{"compound": "9R-barium ruthenium trioxide", "experiment": "BaRuO3 (3C cubic perovskite, Pm-3m): saturation moment per atom 0.16 μB", "method": "revPBE", "total magnetic moment per atom [μB/atom]": 0.00}